| Crystal | Space group | System | Functional | Result | expt. |
|---|---|---|---|---|---|
| orthorhombic MgYbGe | Pnma | (210) facet | r2SCAN | specific surface energy 0.93 J/m^2 | - |
| tetragonal Nb$_2$S | P4/nmm | spin-orbit: if heavy | r2SCAN | ω$_{log}$ (r2SCAN, with any SOC correction) 14.7 meV; r2SCAN London penetration depth λ$_L$ in the clean limit, including any SOC correction 75 nm; clean-limit coherence length (r2SCAN, with any SOC correction) 33 nm; relative spread of the superconducting gap over the Fermi surface (r2SCAN, with any SOC correction) 132 %; λ⟨ω²⟩ (r2SCAN, with any SOC correction) 343 meV² | - |
| Ca2VO3 | Immm | - | r2SCAN | volume per atom 12.8 Å³ per atom | - |
| trigonal Nb$_4$Sr$_5$O$_{15}$ | P$\bar{3}$c1 | - | r2SCANh | static k value 62.4 | static permittivity = 40 (polycrystal, 93% dense, microwave resonator) |
| monoclinic RuNi$_2$Ca$_4$C$_5$ | C2 | - | PBEsol | electrical resistivity of a square nanowire 8 nm wide at room temperature 48.3 μΩ cm | - |
| ScTi2O5 | Cmcm | - | r2SCAN | mass per unit volume 3.80 g/cm^3; formation energy with respect to competing phases 0 meV/atom; cohesive energy (E$_{coh}$) 6.90 eV atom⁻¹ | - |
| orthorhombic Ta$_3$Ti$_5$Sr$_3$LiO$_{21}$ | Cmc2$_1$ | - | r2SCAN | volume per atom 12.2 Å³ per atom | - |
| inverse trirutile Cr$_2$TeO$_6$ | - | - | Meep, on r2SCAN+U with the gap of HSE06 | 248 nm extinction ratio as a wire-grid polarizer 6.1 dB; TM transmittance of the wire-grid polarizer at 248 nm 80 % | - |
| orthorhombic PdBaS$_2$ | Cmcm | - | r2SCAN+rVV10 | volume per atom 25.3 Å³ per atom | - |
| trigonal Cr$_5$Se$_6$S$_2$ | P$\bar{3}$m1 | - | r2SCAN | width of the photon-energy range with indefinite permittivity 0.00 eV; chroma C* 3; L* 67; a* (redness/greenness) 0.00; CIE b* 3; minimum plasma energy over polarizations 1.24 eV | - |
| rhombohedral CdCN$_2$ | R$\bar{3}$m | - | r2SCAN | largest eigenvalue of κ$_{lat}$ (r2SCAN, phonon BTE, T = 300 K) 9.19 W m-1 K-1 | - |
| WNi2 | Immm | (110) surface, no spin | r2SCAN | electron work function 5.08 eV | - |